Simulation summary

LDA run on Cd4MnS5 (R3m), (0001) plane strained biaxially by -3% finished: volume = 22.5 Å³ per atom
r2SCAN+D3(BJ) run on V3ReS8 (Pmm2) finished: volume = 17.2 Å³ per atom
PBE run on Y4Ga3AlN8 (P-4) finished: volume = 14.3 Å³ per atom
PBE run on Cs2KInI6 (Fm-3m), +2.4% biaxial strain in the (001) plane finished: volume = 50.1 Å³ per atom
rev-vdW-DF2 run on Si5C7 (Amm2), at 0.5 GPa finished: volume = 12.7 Å³ per atom
r2SCAN run on GeSiO4 (Cc) finished: volume = 14.7 Å³ per atom
r2SCAN run on SnGe2Si2 (Cm), (001) plane strained biaxially by +0.5% finished: volume = 23.9 Å³ per atom
r2SCAN run on LaCuSTe (P21/c), (010) plane strained biaxially by -1.5% finished: volume = 23.2 Å³ per atom [experimental value: unstrained LaCuSTe (P21/c): volume = 23.46 Å³/atom (153 K, diffraction)]
PBE+rVV10L run on zinc blende SiGe, (110) plane strained biaxially by -1.2% finished: volume = 21.6 Å³ per atom
MEAM (force field) run on palladium (Pd) (Fm-3m), (001) plane strained biaxially by -2% finished: volume = 14.5 Å³ per atom [experimental value: unstrained Pd (Fm-3m): volume = 14.71 Å³/atom (diffraction)]
PBE run on TaNbP2 (Imm2), -1% strain applied along the [010] axis finished: volume = 15.9 Å³ per atom
PET-OMat-S (machine-learned potential) run on TiSiC2 (P3m1), P3m1 site ordering, fraction of unlike pairs = 25% finished: volume = 11.9 Å³ per atom
PBEsol run on KYHf2O6 (I-42m) (remark: doubtful) finished: volume = 13.0 Å³ per atom
PBE run on lead zirconate titanate 50/50 (Pb2ZrTiO6) (P4mm), +2.25% strain applied along the [110] axis finished: volume = 14.3 Å³ per atom
SevenNet-l3i5 (machine-learned potential) run on TiIr2NbO8 (Cmmm), at 4 GPa finished: volume = 11.0 Å³ per atom
LDA+U run on ZnCdSe2 (P3m1), (0001) plane strained biaxially by +3.6% finished: volume = 25.1 Å³ per atom
PET-OMAD-S (machine-learned potential) run on ScRuP (P-62m) finished: volume = 14.5 Å³ per atom
r2SCAN run on calcite-type zinc(II) carbonate, (0001) plane strained biaxially by +0.8% finished: volume = 9.4 Å³ per atom [experimental value: unstrained ZnCO3 (R-3c): volume = 9.39 Å³/atom (diffraction)]
rigid-ion Morse (force field) run on SnSiO4 (Cmmm), (001) plane strained biaxially by -0.75% finished: volume = 10.0 Å³ per atom
PBE run on Mo3NbN4 (Pm-3m) finished: volume = 10.3 Å³ per atom
r2SCAN+SOC run on elemental antimony (Sb) (Im-3m) finished: volume = 26.9 Å³ per atom [experimental value: Sb (R-3m): volume = 30.14 Å³/atom (diffraction)]
PBE run on Ti5C2N3 (R-3m) finished: volume = 9.8 Å³ per atom
SevenNet-0 (machine-learned potential) run on ZrTiN2 (R-3m) finished: volume = 11.0 Å³ per atom
PBEsol run on Zn8S5Se3 (P3m1), (0001) plane strained biaxially by +1% finished: volume = 20.7 Å³ per atom
PBEsol run on ScMn5Sn2C2 (I4/mmm) finished: volume = 13.7 Å³ per atom
r2SCAN run on aluminium diboride (AlB2) (P6/mmm) finished: volume = 8.4 Å³ per atom
PET-OMat-S (machine-learned potential) run on cubic tungstia, (001) plane strained biaxially by +0.75% finished: volume = 14.6 Å³ per atom [experimental value: unstrained WO3 (P21/c): volume = 13.22 Å³/atom (diffraction)]
MACE-MPA-0 (machine-learned potential) run on BaSrZrRuO6 (Pmmm) finished: volume = 14.1 Å³ per atom
PET-OMAD-S (machine-learned potential) run on NaLi5P2 (P3m1), (0001) plane strained biaxially by -1% finished: volume = 15.6 Å³ per atom
SevenNet-l3i5 (machine-learned potential) run on ZrAgSiAs (P4/nmm) finished: volume = 18.0 Å³ per atom
PET-MAD-S 1.6+D3(BJ) (machine-learned potential) run on Bi2S3 (Pnma), +2% uniaxial strain along [010] finished: volume = 25.1 Å³ per atom [experimental value: unstrained Bi2S3 (Pnma): volume = 25.11 Å³/atom (diffraction)]
PBE run on SrPbHf2O6 (P4/mmm) finished: volume = 14.2 Å³ per atom